Simulation summary

1. Al8NP7 [P-4m2, #115], under an applied pressure of 1.5 GPa: DFT-PBEsol (remark: without LO-TO splitting) top zone-centre optical mode 552 cm-1
2. Si4Sn3Ge [P1]: DFT-r2SCAN max. Γ phonon freq. (computed cell) 476.7 cm-1, alloy formation enthalpy from the C2/c parent compounds SiGe and SiSn 15.41 meV atom⁻¹
3. VNb2TaC4 [Pmm2]: DFT-PBEsol (remark: without LO-TO splitting) top zone-centre optical mode 714 cm-1
4. MgO4Se [I-4, #82], (001) in-plane biaxial strain of -1.5%: DFT-r2SCAN lattice strain perpendicular to the (001) planes 1.677 %
5. ReRh2 [Cmcm, #63]: AM05 density of electronic states g(E) within roughly 0.2 eV on either side of the Fermi level 0.625 states/eV per atom
6. AgBa2Br6Na [R3, #146]: DFT-PBEsol C44 5.92 GPa, max. Γ phonon freq. (computed cell) 162.3 cm-1, ν_H 0.387, longitudinal sound velocity v_l (polycrystalline) 2.364 km/s, shear sound speed (polycrystalline) 1.017 km/s, θ_D from elastic constants 106.1 K
7. CdBeSSe [Pmn21]: DFT-r2SCAN ΔH_f -0.87 eV per atom
8. SnSeS [I212121]: DFT-r2SCAN ΔH_f -0.41 eV per atom
9. C3N3Ti5W [P4mm, #99]: PET-MAD-S 1.6 (machine-learned potential) ΔH_f -1.30 eV per atom
10. AlAs3Ga2 [C2221, #20]: DFT-PBEsol (remark: doubtful) low-frequency dielectric constant 14.2
11. β-Co2As2O7 [C2/m]: DFT-PBEsol (remark: doubtful: it relaxed to a cell whose proportions differ from the given one's by over 8%) volume 11.6 A^3/atom [experiment: Co2As2O7 (P-1): volume 11.81 Å³/atom (295 K, diffraction)]
12. AgCd2Zn [P4mm, #99]: DFT-r2SCAN volume 18.3 A^3/atom
13. ZnGePSb [Cc]: PET-OMat-S (machine-learned potential) bulk modulus B 56 GPa
14. GeSi9 [Imm2, #44]: HLE16 harmonic average of the effective mass of holes over crystal directions 0.230 m_e
15. BFe2 [C2/m, #12]: SevenNet-0 (machine-learned potential) lowest optical-branch frequency at the BZ center (negative for an imaginary mode) 191.3 cm-1
16. Si2Ta2TiZr [I4mm, #107]: TM volume 17.2 A^3/atom